First-principles data

Q: What does PBEsol give for a (001)-oriented Ge1 O4 Ti1 surface (P-42$_1$m) (5.9 Å thin film)?
A: The average nearest-neighbor distance ⟨d$_{NN}$⟩ is 1.791 Å, the height difference between the highest and lowest nuclei in the film is 5.311 Å and the min. internuclear distance is 1.775 Å.

Task: estimate the r²SCAN+D3(BJ) result for a substitutional Mg impurity at the Ag site (Mg$_\text{Ag}$) in Heusler LiAg$_2$In (1-in-16 replacement).
Answer: electronic DOS in a window of about ±0.4 eV centered on the Fermi energy 0.280 states/eV per atom

Q: What does WC give for NbGa3 (I4/mmm) (remark: doubtful: it includes the strain energy of another functional's geometry)?
A: The E$_f$ is -0.34 eV/atom.

Experimentally, Ti2N (P42/mnm) has a volume of 12.37 Å³/atom (diffraction).
Task: estimate the PET-MAD-S 1.6 (machine-learned potential) result for epsilon-Ti$_2$N.
Answer: volume per atom 12.3 A^3/atom

Task: estimate the PBEsol result for a neutral O vacancy defect (Vac$_\text{O}$) (3-fold site) in Li1 Na1 Nb1 O6 Ta1 (R3) (40-atom simulation cell, with respect to the elemental phases).
Answer: ΔE$_f$ 6.25 eV

Task: estimate the PBEsol result for a (11-20)-oriented Fe1 Ni1 Pt1 surface (P3m1) (6.6 Å thin film).
Answer: magnetic moment per atom 1.32 μ_B/atom

Q: What does PBE give for the (010) surface of CoAgAs4 (P21/c) (12.0 Å film)?
A: The E$_{surf}$ is 0.48 J m-2.

Q: What does LDA give for a free-standing 2D crystal of 2H-TaS$_2$ (4L)?
A: The cleavage energy is 0.31 J m-2.

Task: estimate the HSE06@PBE result for a neutral S vacancy defect (Vac$_\text{S}$) (next to 2 Pt and 1 S) in Pd1 Pt1 S2 Se2 (P-1) (24-atom supercell).
Answer: calculated largest energy gap near the Fermi level 0.613 eV and calculated HOMO-LUMO gap 0.613 eV

Task: estimate the PET-OMat-S (machine-learned potential) result for Au2 Fe3 Ni3 (P2/m).
Answer: bulk modulus B$_0$ 161 GPa

Q: What does SevenNet-0 (machine-learned potential) give for a (100)-oriented Bi1 Nb1 O8 Si2 surface (I-4m2) (10.2 Å thin film)?
A: The E$_{surf}$ is 0.36 J m-2.

Q: What does PBE give for the (11-20) surface of CrMoCN (P3m1) (7.0 Å film) (remark: doubtful)?
A: The electronic DOS in a window of about ±0.2 eV centered on the Fermi energy is 0.554 states/eV per atom.

As measured, Mn1 O4 Se1 (Cmcm) has an ordered moment of 4.76 μB (α, NiSO4 type, for Mn, 5 K, neutron diffraction).
Task: estimate the r2SCAN result for Mn1 O4 Se1 (Cmcm).
Answer: maximum site-projected spin moment 4.556 μ_B

Q: What does PBE give for Cu2 Hf1 Si4 Zr1 (P4mm) (remark: doubtful)?
A: The electronic DOS in a window of about ±0.4 eV centered on the Fermi energy is 0.347 states/eV per atom.

Task: estimate the r2SCAN result for a (110)-oriented B2 TiFe surface (8.2 Å thin film).
Answer: electronic DOS in a window of about ±0.2 eV centered on the Fermi energy 0.781 states/eV per atom

Q: What does RPBE+D3 give for a (0001)-oriented alpha-Ga$_2$O$_3$ surface (R-3c) (4.5 Å thin film) (remark: doubtful: it includes the strain energy of another functional's geometry)?
A: The E$_{surf}$ is 1.78 J m-2.